Calculated properties

| compound | symmetry | system | functional | remark | result | experiment |
|---|---|---|---|---|---|---|
| cubic perovskite TiCaO$_{3}$ | - | at 1.5 GPa | DFT-PBE | without LO-TO splitting | top optical phonon 562 cm⁻¹ | - |
| wurtzite CdO | P63mc | -2% biaxial strain in the (11-20) plane | DFT-PBE | - | volume 16.9 Å³ per atom | unstrained CdO (Fm-3m): volume = 12.94 Å³/atom (diffraction) |
| Zn$_{2}$SSe | P3m1 | - | PW91 | - | hole mass (harmonic mean over directions) 0.345 m_e | - |
| ReMoTe$_{4}$ | - | atomically thin sheet | DFT (r2SCAN) | - | work function 4.53 eV | - |